Compound & Space group & Functional & Remark & Calculated bandgap [eV] & measured \\
\hline
alpha-Dy2S3 & - & DFT-HSE06 & 4f levels left out & 1.48 & band gap 1.77 eV (orthorhombic) \\
Li4TeI2 & P-3m1 & DFT-HSE06 & - & 4.04 & - \\
Be2Al3As3I4 & C2 & HSE06+D3 & - & 2.54 & - \\
CuAl5S8 & F-43m & DFT-HSE06 & - & 2.48 & - \\
NaB2O2N & Fmm2 & DFT-HSE06 & - & 3.34 & - \\
PdSn7F32 & P4/mmm & DFT-HSE06 & - & 2.52 & - \\
BaYAu2Ge2 & P-6m2 & DFT-PBE & - & 0.00 & - \\
TlPb2Cl7 & C2/m & DD-r2SCANH with spin-orbit coupling & - & 3.65 & - \\
RbBaPt4 & F-43m & r2SCAN+rVV10 & - & 0.00 & - \\
GeSiO4 & I41md & DFT-r2SCAN & - & 4.02 & - \\
NaBa2IO6 & Fm-3m & DFT-HSE06 & - & 4.45 & - \\
Tl(BF4)F2 & P21/c & DFT-HSE06 & - & 3.89 & - \\
BiHgO2Cl & Cmcm & DFT-HSE06 & - & 1.74 & - \\
Cs2LiScCl6 & R-3m & r2SCAN+rVV10 & - & 4.27 & - \\
Li2BaO2 & Pnma & evGW0 & - & 5.85 & - \\
Na2HfI6 & R-3 & DFT-HSE06 & - & 3.09 & - \\
RbSnBr3 & P4/mbm & DFT-HSE06 & - & 1.09 & - \\
KSc2F7 & Cmmm & GW (G0W0@r2SCAN) & - & 10.94 & - \\
NaMgF3 & Pnma & DFT-r2SCAN & - & 8.04 & - \\
GeSe & Cmc2_1 & r2SCAN+D4 & - & 1.05 & GeSe (Pnma): band gap 1.0 eV (single crystal, optical absorption) \\
CdO & Fm-3m & r2SCAN+rVV10 & - & 0.08 & optical gap 2.3 eV (direct) \\
As4Se6 & Fd-3m & DFT-HSE06 & - & 2.10 & As4Se6 (phase not stated): optical gap 1.78 eV (single crystal, 298 K, photon energy where absorption coefficient is 100 cm-1) \\
CsRh2Sb2 & I4/mmm & r2SCAN+rVV10 & - & 0.00 & - \\
RbLuS2 & R-3m & DFT-r2SCAN & - & 2.70 & RbLuS2 (R-3m): band gap 4.0 eV (doped, band edge in photoluminescence excitation) \\